Calculated properties

formula; space group; case; method; calculated band gap [eV]; experimental value
ordered In₀.₅Ga₀.₅N; No. 115; -2% uniaxial strain along [100]; GGA-PBE; 0.17; In0.5Ga0.5N (alloy, wurtzite, P63mc): band gap 1.75 eV (film, 295 K, optical absorption)
RuPtNiSi6; P3m1; -; GGA-PBE; 0.00; -